CdMg4S4Se (I-4m2), -4.5% biaxial strain in the (110) plane, other dimensions held / optB86b-vdW / calculated lowest direct bandgap 2.820 eV
Li5YF8 (I-4m2, tetragonal), using the LaLi5F8 cell parameters / DFT-HSE06 (remark: doubtful: two programs disagree under PBEsol) / calculated lowest direct bandgap 9.489 eV
Ga2In3N5 (R3m, rhombohedral) / DFT-HSE06 / calculated lowest direct bandgap 0.992 eV / hole eff. mass (directional harmonic avg.) 0.291 m0
Sn2S3Se (P-1), +1.6% biaxial strain in the (100) plane / HSE06+D3(BJ) / calculated lowest direct bandgap 1.433 eV / total energy per atom referenced to zero strain 5.651 meV/atom / direction-averaged in-plane stress σ_ip (positive for tension) 2.418 GPa
Y2S2BrI (Pmm2), on the lattice of Sc2S2BrI / r2SCAN0 / calculated lowest direct bandgap 3.818 eV
Na2Pd3O4 (Immm), -1% uniaxial strain along [001] / DFT-HSE06 / calculated lowest direct bandgap 1.976 eV / total energy per atom referenced to zero strain 0.418 meV/atom / σ (uniaxial, tension positive) -1.110 GPa
Cd3Sn2SSe4 (R3m, rhombohedral), using the Sn2Ge3SSe4 cell parameters / HISS (remark: doubtful: it relaxed to a cell whose proportions differ from the given one's by over 8%) / calculated lowest direct bandgap 1.554 eV
hollandite titanium(IV) oxide (I4/m, tetragonal) / DD-r2SCANH / calculated lowest direct bandgap 4.806 eV [experiment: TiO2 (anatase, I41/amd): smallest direct gap = 3.98 eV (experiment quoted from earlier work)]
GaInLi2Se4 (I-4, tetragonal), using the Li2InGaS4 cell parameters / DD-r2SCANH / calculated lowest direct bandgap 3.815 eV
cadmium(II) selenide (CdSe) (R3m, rhombohedral) / DFT-HSE06 / calculated lowest direct bandgap 1.520 eV [experiment: CdSe (hexagonal, P63mc): band gap = 1.7 eV]
NbGaBa2O6 (Fm-3m, cubic) / DFT-HSE06 / calculated lowest direct bandgap 4.836 eV
Li3Na3TePo2 (Imm2, orthorhombic) / SCAN / calculated lowest direct bandgap 2.323 eV
Zn2HgCdSe4 (P3m1, trigonal), external pressure of 2 GPa / DD-r2SCANH / calculated lowest direct bandgap 1.406 eV
Pb2Hg4Se3S3 (P1), +3% biaxial strain in the (001) plane / DFT-PBEsol / calculated lowest direct bandgap 1.311 eV
CdPb5S6 (C2/m, monoclinic) / WC / calculated lowest direct bandgap 0.880 eV
Cd4Zn3S6Se (R3m), at 4 GPa / DFT-PBEsol / calculated lowest direct bandgap 0.774 eV